{"formula": "trigonal Pb6SeS2Te3", "sg": "P31m", "xc": "PBEsol", "mass per unit volume [g/cc]": 6.460, "avg. NN distance rNN [Å]": 2.916, "unit-cell edge length a [Å]": 9.056, "cell parameter along the c axis [Å]": 6.403, "average of the 4 shortest interatomic distances from the Pb site [Å]": 3.014}
{"formula": "cubic MnPtNi6", "sg": "Fm-3m", "xc": "SevenNet-l3i5 (machine-learned potential)", "V/N [Å³ per atom]": 11.6}
{"formula": "orthorhombic ordered CaMg1.75Zn0.25", "sg": "Amm2", "xc": "MACE-MPA-0 (machine-learned potential)", "remark": "without LO-TO splitting", "highest phonon wavenumber at q = 0 (without LO–TO splitting) [1/cm]": 259}
{"formula": "lonsdaleite Ge", "case": "-2.4% biaxial strain in the (10-10) plane", "experiment": "unstrained Ge (4-layer polytype, P63/mmc): highest zone-centre phonon = 299 cm⁻¹ (powder, Raman)", "xc": "optB86b-vdW", "remark": "doubtful: the k-mesh, or the interpolation on it, may be too coarse; without LO-TO splitting", "highest phonon wavenumber at q = 0 (without LO–TO splitting) [1/cm]": 287}
{"formula": "tetragonal K2AuAlI6", "sg": "P4/mmm", "xc": "SevenNet-0 (machine-learned potential)", "lowest zone-center optical phonon frequency (negative if imaginary) [1/cm]": -30.62}
{"formula": "cubic NaIn", "sg": "Fd-3m", "xc": "PBEsol", "density of electronic states g(E) within roughly 0.2 eV on either side of the Fermi level [states/eV per atom]": 0.237, "mean magnitude of the group velocity on the Fermi surface [10⁵ m/s]": 7.611}
{"formula": "cubic YAu2Cd", "sg": "Fm-3m", "xc": "r²SCAN", "density of electronic states g(E) within roughly 0.2 eV on either side of the Fermi level [states/eV per atom]": 0.500, "mean magnitude of the group velocity on the Fermi surface [10⁵ m/s]": 7.766}
{"formula": "wurtzite ZnSe", "sg": "P6_3mc", "experiment": "ZnSe (cubic, F-43m): bulk modulus = 59.5 GPa (single crystal, 298 K, from single-crystal elastic constants at constant E)", "xc": "PBEsol", "K0 [GPa]": 65}
{"formula": "orthorhombic GeTiO4", "sg": "Cmmm", "xc": "MACE-MPA-0 (machine-learned potential)", "ΔHf [eV per atom]": -2.48}
{"formula": "4H-ZnS", "sg": "P63mc", "case": "+1.6% biaxial strain in the (0001) plane", "xc": "LDA", "strain energy Es [meV/atom]": 5.025, "average in-plane stress (tensile positive) [GPa]": 2.631}
{"formula": "cubic Pb2AlTaO6", "sg": "Fm-3m", "xc": "PBEsol", "average electron effective mass [m₀]": 0.26}
{"formula": "MoReS2Se2", "case": "sheet, +1% biaxial strain in its plane", "xc": "PBE", "density of electronic states g(E) within roughly 0.2 eV on either side of the Fermi level [states/eV per atom]": 0.557, "strain energy Es [meV/atom]": 1.585, "average in-plane stress (tensile positive) [N/m]": 0.910}
{"formula": "HfW3C4", "sg": "P-43m", "xc": "LAK", "calculated electronic band gap [eV]": 0.00}
{"formula": "Ta3VO10", "sg": "Pm", "case": "+1% uniaxial strain along [100]", "xc": "r²SCAN", "strain energy Es [meV/atom]": 0.884, "σ_uniaxial (tensile > 0) [GPa]": 2.273}
{"formula": "Al4ISe2S", "sg": "Cm", "xc": "PBE", "density of electronic states g(E) within roughly 0.2 eV on either side of the Fermi level [states/eV per atom]": 0.210}
{"formula": "monoclinic Mn3WP2As2", "sg": "Pm", "case": "+2.4% biaxial strain in the (001) plane", "xc": "PBEsol", "V/N [Å³ per atom]": 13.8}
{"formula": "rhombohedral GeSn2C2", "sg": "R3m", "xc": "LDA", "ΔHf [eV per atom]": 0.73}
{"formula": "orthorhombic ordered In0.5Ga0.5N", "sg": "Pmc2_1", "xc": "PBEsol", "unit-cell edge length a [Å]": 3.339, "lattice constant b [Å]": 5.844, "cell parameter along the c axis [Å]": 5.451, "mass per unit volume [g/cc]": 6.638, "avg. NN distance rNN [Å]": 1.998}
{"formula": "CdZnTe2", "sg": "R3m", "xc": "PBEsol", "energy per atom referenced to the P-4m2 structure [meV/atom]": 7.23}
{"formula": "trigonal ordered MgS0.75Te0.25", "sg": "P3m1", "xc": "WC", "calculated electronic band gap [eV]": 1.19}
{"formula": "YAlO3", "sg": "Pm-3m", "case": "on the lattice of LaAlO3", "experiment": "unstrained YAlO3 (Pnma): longitudinal speed of sound = 8.127 km/s (isotropic value from measured K); unstrained YAlO3 (perovskite structure, Pnma): transverse speed of sound = 4.57 km/s (polycrystal)", "xc": "MACE-MPA-0 (machine-learned potential)", "aggregate compressional wave velocity VP [km s⁻¹]": 7.545, "polycrystalline shear wave velocity [km s⁻¹]": 4.624, "Debye temperature from elastic constants [K]": 681.2}
{"formula": "monoclinic Hf2Ti2Si3Ge", "sg": "Pm", "xc": "PET-MAD-S 1.6 (machine-learned potential)", "VRH shear modulus G [GPa]": 87.35, "Hill Young's modulus EH [GPa]": 215.5}
{"formula": "trigonal HgSiNBi", "sg": "P3m1", "xc": "PBE", "V/N [Å³ per atom]": 23.8}
{"formula": "La2RuAl8", "sg": "P4/mmm", "xc": "PBE", "density of electronic states g(E) within roughly 0.4 eV on either side of the Fermi level [states/eV per atom]": 0.376}
{"formula": "tetragonal NbAsO5", "sg": "P4/nmm", "xc": "MACE-MPA-0 (machine-learned potential)", "lowest zone-center optical phonon frequency (negative if imaginary) [1/cm]": -63.70}
{"formula": "hexagonal Sn3P4", "sg": "P6_3/m", "xc": "PBEsol", "ΔHf [eV per atom]": 0.26}
{"formula": "Ta4WMo3N8", "sg": "C2/m", "case": "+1.5% biaxial strain in the (010) plane", "xc": "r²SCAN", "longest Mo–X distance (X = first-shell neighbor) [Å]": 2.242, "out-of-plane strain normal to (010) [%]": -1.191}
{"formula": "hexagonal Sr3ReH7", "sg": "P6_3/mmc", "case": "+3% uniaxial strain along [0001], other dimensions held", "xc": "PBEsol", "hole effective mass mh* harmonically averaged over directions [m₀]": 2.348, "strain energy Es [meV/atom]": 3.344, "σ_uniaxial (tensile > 0) [GPa]": 2.859}
{"formula": "rhombohedral ordered Cd0.6Zn0.4O", "sg": "R-3m", "xc": "LDA", "density of electronic states g(E) within roughly 0.2 eV on either side of the Fermi level [states/eV per atom]": 0.016}
{"formula": "monoclinic HfSnTe3S", "sg": "Pm", "case": "+4.5% shear strain between [010] and [100]", "xc": "r²SCAN+rVV10", "calculated electronic band gap [eV]": 0.00}
{"formula": "trigonal CdHgSSe", "sg": "P3m1", "xc": "PBE+D3(BJ)", "remark": "doubtful: it includes the strain energy of another functional's geometry", "ΔHf [eV per atom]": -0.44}
{"formula": "orthorhombic Ag4Cu3Al", "sg": "Pmm2", "case": "+1% biaxial strain in the (100) plane", "xc": "r²SCAN", "calculated electronic band gap [eV]": 0.00}